Simulation summary

[PET-OMAD-S (machine-learned potential)] BAlP2 (space group P3m1) (remark: without LO-TO splitting): top zone-centre optical mode = 680 cm^-1
[r2SCAN meta-GGA] ordered Nb0.5Ta0.5Mo (space group Cmmm) (remark: without LO-TO splitting): top zone-centre optical mode = 233 cm^-1
[DFT (PBE)] ordered AlP0.75As0.25 (space group P-4m2) (remark: without LO-TO splitting): top zone-centre optical mode = 451 cm^-1
[PET-OMAD-S (machine-learned potential)] SnAuLi2 (space group F-43m), pressurized to 4 GPa (remark: without LO-TO splitting): top zone-centre optical mode = 372 cm^-1
[PET-OMAD-S (machine-learned potential)] L12 Pt3In (space group Pm-3m) (remark: without LO-TO splitting): top zone-centre optical mode = 184 cm^-1
[DFT (PBEsol)] Cu2HgI4 (space group P-42m) (remark: without LO-TO splitting): top zone-centre optical mode = 150 cm^-1
[r2SCAN meta-GGA] TaHf2C3 (space group P-3m1) (remark: without LO-TO splitting): top zone-centre optical mode = 662 cm^-1
[PET-OMAD-S (machine-learned potential)] AgBaTeF (space group P4/nmm) (remark: without LO-TO splitting): top zone-centre optical mode = 226 cm^-1
[DFT (PBE)] GaAlScN3 (space group P3m1) (remark: without LO-TO splitting): top zone-centre optical mode = 696 cm^-1
[MACE-MPA-0+D3(BJ) (machine-learned potential)] ordered Sc0.25Ga0.25Al0.5N (space group P4mm) (remark: without LO-TO splitting): top zone-centre optical mode = 714 cm^-1
[DFT-LDA] rock-salt LiCl (space group Fm-3m) (remark: without LO-TO splitting): top zone-centre optical mode = 230 cm^-1 [lab value: LiCl (Fm-3m): highest zone-centre phonon 201 cm⁻¹ (film, far-infrared transmission)]
[DFT-LDA] 2H-Ag, pressurized to 3 GPa (remark: without LO-TO splitting): top zone-centre optical mode = 218 cm^-1
[DFT (PBEsol)] CuAu-ordered Ga0.5Al0.5N (remark: without LO-TO splitting): top zone-centre optical mode = 687 cm^-1
[DFT (PBEsol)] AlIn2As3 (space group I-4m2) (remark: without LO-TO splitting): top zone-centre optical mode = 342 cm^-1
[SCAN] CsCl-type RuSi (remark: without LO-TO splitting): top zone-centre optical mode = 263 cm^-1
[DFT (PBEsol)] TiTaC (space group P3m1) (remark: without LO-TO splitting): top zone-centre optical mode = 645 cm^-1
[r2SCAN meta-GGA] Mg3Sb2 (space group P-3m1) (remark: without LO-TO splitting): top zone-centre optical mode = 251 cm^-1
[PET-OMAD-S (machine-learned potential)] ZrGeC2 (space group P3m1) (remark: without LO-TO splitting): top zone-centre optical mode = 670 cm^-1
[DFT (PBEsol)] InB2P2As (space group P3m1) (remark: without LO-TO splitting): top zone-centre optical mode = 707 cm^-1
[DFT (PBEsol)] Al2GaP2As (space group P3m1) (remark: without LO-TO splitting): top zone-centre optical mode = 425 cm^-1
[DFT (PBEsol)] NaTl-type GaLi, (001) biaxial strain, ε_∥ = -3%, ε_⊥ = 0 (remark: without LO-TO splitting): top zone-centre optical mode = 397 cm^-1
[EAM (force field)] γ-TiAl (space group P4/mmm), at 15 GPa (remark: without LO-TO splitting): top zone-centre optical mode = 364 cm^-1
[DFT (PBEsol)] WC-type NbN, (11-20) biaxial strain, ε_∥ = +2%, ε_⊥ = 0 (remark: without LO-TO splitting): top zone-centre optical mode = 494 cm^-1
[DFT (PBEsol)] GaSb, pressurized to 3 GPa (remark: without LO-TO splitting): top zone-centre optical mode = 237 cm^-1 [lab value: GaSb (F-43m): highest zone-centre phonon 226 cm⁻¹ (by Raman scattering, on a bulk sample)]
[DFT (PBEsol)] RuIr (space group P-6m2) (remark: without LO-TO splitting): top zone-centre optical mode = 234 cm^-1
[DFT (PBEsol)] Ti2YN (space group P63/mmc) (remark: without LO-TO splitting): top zone-centre optical mode = 568 cm^-1
[DFT (PBEsol)] rock-salt SrTe (space group Fm-3m), pressurized to 2 GPa (remark: without LO-TO splitting): top zone-centre optical mode = 132 cm^-1
[DFT (PBEsol)] YScAlN3 (space group P3m1) (remark: without LO-TO splitting): top zone-centre optical mode = 660 cm^-1
[DFT (PBEsol)] fluorite CaF2, +1.5% (001) biaxial strain (remark: without LO-TO splitting): top zone-centre optical mode = 321 cm^-1 [lab value: unstrained CaF2 (fluorite, Fm-3m): highest zone-centre phonon 323 cm⁻¹ (single crystal, 300 K, Raman spectroscopy)]
[DFT (PBEsol)] AlIn2P2As (space group I-4m2) (remark: without LO-TO splitting): top zone-centre optical mode = 395 cm^-1
[DFT (PBEsol)] GaAgPtRu (space group F-43m), at the lattice parameters of RuPtAgAl (remark: without LO-TO splitting): top zone-centre optical mode = 217 cm^-1
[PET-OMAD-S (machine-learned potential)] zinc-blende AlP (space group F-43m) (remark: without LO-TO splitting): top zone-centre optical mode = 432 cm^-1 [lab value: zone-centre TO phonon 440 cm⁻¹ (300 K)]